PBE+D3(BJ) predicts that an isolated sheet of 2H-vanadium disulfide (3 monolayers) has an E_vac − EF of 5.98 eV. PBE+D3(BJ) predicts that a sheet of FeS (space group P4/nmm) (5 layers) (remark: doubtful) has an E_vac − EF of 4.83 eV. DFT-r2SCAN gives the (100) surface of MnP-type PtGe (space group Pnma) (8.6 Å film) an E_vac − EF of 4.91 eV. PW91 gives the (11-20) surface of NiCo2Ge2 (space group P3m1) (5.7 Å film) an E_vac − EF of 4.59 eV. DFT-PBEsol gives the (11-20) surface of L11 PtCo (space group R-3m) (8.1 Å film) an E_vac − EF of 4.98 eV. rev-vdW-DF2 gives the (001) MoPt2-type VPt2 surface (d_slab = 16.8 Å) an E_vac − EF of 5.45 eV. DFT-PBEsol gives the (110) B2 C3 Th3 surface (space group P2/m, #10) (d_slab = 13.0 Å) an E_vac − EF of 2.82 eV. DFT (LDA) predicts that an isolated sheet of 3R-niobium diselenide (2 monolayers) has an E_vac − EF of 5.94 eV. As measured, NbSe2 (P63/mmc) has a work function of 5.9 eV. DFT-PBE gives Sb substituting for Se in a sheet of Al2SeS (1 in 9) (remark: doubtful) an E_vac − EF of 5.33 eV. DFT-PBE gives the (110) surface of MoSi2-type Hf2Cu (space group I4/mmm) (4.4 Å film) an E_vac − EF of 4.09 eV. DFT (LDA) gives a sheet of NiSe (space group P4/nmm) (2 layers) an E_vac − EF of 4.75 eV. rVV10 gives a (110)-oriented slab of Co2 Pd1 (approximately 7 Å thick, {100} in cubic notation, with silver replacing the outermost palladium) an E_vac − EF of 4.89 eV.